Calculated properties

* Sr2CoO3Cl [#107]: r²SCAN+U average volume per atom 16.9 Å3/atom; vs expt.: Sr2CoO3Cl (P4/nmm): volume 15.22 Å³/atom (diffraction)
* Co5O4(AsO4)2 [#2]: r²SCAN+U total magnetic moment per atom 0.00 μB per atom
* Sr2CaF6 [#164]: DFT-r2SCAN ρ 3.98 g/cm3, E_compound − E_competing phases 12 meV atom⁻¹, energy of cohesion 5.45 eV per atom
* Sr4Fe4O11 [#65]: DFT-r2SCAN formation energy -2.32 eV per atom
* SiNBr [#29]: r²SCAN+D4 ρ 3.57 g/cm3, E_compound − E_competing phases 12 meV atom⁻¹
* V3Ni4Sb4 [#215]: r²SCAN+rVV10 largest atom-resolved magnetic moment 1.61 μ_B, magnitude of the spin polarisation P at the Fermi energy 57 %, energetic preference for ferromagnetism over the lowest-lying alternative ordering -11 meV per magnetic atom
* Ra2AcBiO6 [#148]: DFT-PBEsol total magnetic moment per atom 0.00 μB per atom
* CsPO3 [Pnma]: DFT-r2SCAN r2SCAN electronic dielectric constant 2.31
* LiSbO3 [#148]: DFT-PBE formation energy -1.63 eV per atom
* K2NiF4-type Rb2CdCl4: DD-r²SCANH with spin-orbit coupling calculated energy band gap 6.68 eV
* WSbO5F [Ima2]: DFT-r2SCAN ρ 4.89 g/cm3, energy of cohesion 5.16 eV per atom
* LuFeCo5P4 [#38]: DFT-r2SCAN average volume per atom 11.5 Å3/atom
* Na5CoO2(CO3) [#25]: DFT-r2SCAN formation energy -1.53 eV per atom
* LiMn2P [F-43m]: DFT-r2SCAN formation energy -0.25 eV per atom
* RbBe2F5 [#150]: DFT-HSE06 formation energy -3.34 eV per atom
* V11Co2Rh3 [#115]: DFT-r2SCAN average volume per atom 12.9 Å3/atom
* CNSeI [#62]: a learned potential, harmonic, on a structure that the potential relaxed and DFT didn't minimum optical mode frequency at Γ from a machine-learning force field (MLFF, imaginary modes negative) 19 cm⁻¹, highest Γ-point phonon frequency without LO-TO splitting (machine-learning potential) 2200 cm⁻¹, lowest phonon frequency at cell-doubling wavevectors from a machine-learning potential (negative if imaginary) 13 cm⁻¹, largest imaginary phonon frequency from a machine-learning potential (given as negative, 0 if none) 0 cm⁻¹, upper limit of the phonon spectrum predicted by an ML potential 2200 cm⁻¹, first moment of the normalised phonon DOS from a machine-learned potential 351 cm⁻¹
* BaMnCuP2 [I-4m2]: DFT-r2SCAN total magnetic moment per atom 0.80 μB per atom
* Ca2Os3B5 [#5]: DFT-PBE formation energy -0.36 eV per atom
* Eu2ReH7 [#42]: DFT-r2SCAN total magnetic moment per atom 1.40 μB per atom
* SrSi2 [#212]: DFT-PBE average volume per atom 23.5 Å3/atom; vs expt.: volume 23.04 Å³/atom (diffraction)
* CoSnF4 [#15]: r²SCAN+U total magnetic moment per atom 0.00 μB per atom
* HgTiO3 [#167]: DFT-PBE bulk modulus B_0 181 GPa
* SnO [#29]: DFT-HSE06 calculated energy band gap 2.34 eV; vs expt.: SnO (P4/nmm): band gap 0.7 eV